Computed values

CdMg5O8Zn2 (P4/mmm, no. 123) by G0W0+BSE → refractive index n at 589 nm with electron-hole interaction 1.951
wurtzite beryllium sulfide, +1% (0001) biaxial strain by HSE06+BSE → refractive index n at 589 nm with electron-hole interaction 2.483
Li6Po2Te (Immm, no. 71) by HSE06+BSE → refractive index n at 589 nm with electron-hole interaction 2.745
AlBN2 (R3m), +0.75% shear strain between [1-100] and [0001] by G0W0+BSE → refractive index n at 589 nm with electron-hole interaction 2.232
AlBi2O6Sc (R3, no. 146), +1.5% (0001) biaxial strain by HSE06+BSE → refractive index n at 589 nm with electron-hole interaction 2.565
Mg2O3Zn (I4/mmm, no. 139), at 8 GPa by HSE06+BSE → refractive index n at 589 nm with electron-hole interaction 1.881
tetragonal silicon disulfide by G0W0+BSE → refractive index n at 589 nm with electron-hole interaction 2.396
t-zirconia, at 20 GPa by HSE06+BSE → refractive index n at 589 nm with electron-hole interaction 2.353 [experiment: ZrO2 (tetragonal, P42/nmc): refractive index 2.05 (film, visible region, approximate)]
AlO6Sb2Sc (R3m, no. 160) by HSE06+BSE → refractive index n at 589 nm with electron-hole interaction 2.344
Lu2MgO6Si (R-3, no. 148) by HSE06+BSE → refractive index n at 589 nm with electron-hole interaction 2.019
CClN (Pmmn) by G0W0+BSE → refractive index n at 589 nm with electron-hole interaction 1.582
CdPbF6 (R-3) by HSE06+BSE → refractive index n at 589 nm with electron-hole interaction 1.897
AlInNa2S4 (I-4, no. 82) by G0W0+BSE → refractive index n at 589 nm with electron-hole interaction 2.157
calcium orthostannate (Ca2SnO4) (Pbam, no. 55), +3% (001) biaxial strain by HSE06+BSE → refractive index n at 589 nm with electron-hole interaction 2.030
BeSe3Zn2 (Imm2, no. 44) by HSE06+BSE → refractive index n at 589 nm with electron-hole interaction 2.797 [experiment: BeSe3Zn2 (alloy, F-43m): refractive index 2.4187 (ellipsometry in the visible)]
Al2BGaN4 (I-4, no. 82) by HSE06+BSE → refractive index n at 589 nm with electron-hole interaction 2.272
ilmenite-type zinc metagermanate (R-3, no. 148) by G0W0+BSE → refractive index n at 589 nm with electron-hole interaction 2.011
BaFNaS (P4/nmm, no. 129), +2.4% axial strain in the [001] direction by HSE06+BSE → refractive index n at 589 nm with electron-hole interaction 2.117
two-layer pseudowollastonite (CaSiO3) (C2/c), +2% biaxial strain in the (001) plane, other dimensions held by G0W0+BSE → refractive index n at 589 nm with electron-hole interaction 1.678 [experiment: unstrained CaSiO3 (pseudowollastonite, C2/c): refractive index 1.611 (at 589 nm)]
ordered Ga0.25Al0.75N (P-43m, no. 215), +1.5% (111) biaxial strain by HSE06+BSE → refractive index n at 589 nm with electron-hole interaction 2.285
hexagonal barium fluoride by HSE06+BSE → refractive index n at 589 nm with electron-hole interaction 1.715 [experiment: BaF2 (cubic, Fm-3m): refractive index 1.475 (at 589 nm)]
BaClLuO2 (P4mm, no. 99) by HSE06+BSE → refractive index n at 589 nm with electron-hole interaction 1.986
AlCsS2 (C2/c, no. 15) by HSE06+BSE → refractive index n at 589 nm with electron-hole interaction 2.056
Ba2GaO6Ta (Fm-3m, no. 225), in the Ba2InTaO6 lattice by HSE06+BSE → refractive index n at 589 nm with electron-hole interaction 2.264
I2KO6Rb (Pm, no. 6) by HSE06+BSE → refractive index n at 589 nm with electron-hole interaction 2.049
AlN (P42/mnm), at 6 GPa by HSE06+BSE → refractive index n at 589 nm with electron-hole interaction 2.130 [experiment: AlN (P63mc) at ambient pressure: refractive index 2.2]
CdO3Sr2 (I4/mmm, no. 139), at 4 GPa by HSE06+BSE → refractive index n at 589 nm with electron-hole interaction 2.224
ordered Mg0.5Zn0.5O (R3m, no. 160), at 2.5 GPa by HSE06+BSE → refractive index n at 589 nm with electron-hole interaction 2.001
chalcopyrite magnesium silicon nitride (I-42d, no. 122), +1.5% axial strain in the [110] direction by HSE06+BSE → refractive index n at 589 nm with electron-hole interaction 2.141
Ga2AlN3 (P3m1), +3% uniaxial strain along [0001], other dimensions held by HSE06+BSE → refractive index n at 589 nm with electron-hole interaction 2.369
FrI4Na3 (Cmmm, no. 65) by HSE06+BSE → refractive index n at 589 nm with electron-hole interaction 2.083
Hf3ZrO8 (P-43m) by HSE06+BSE → refractive index n at 589 nm with electron-hole interaction 2.306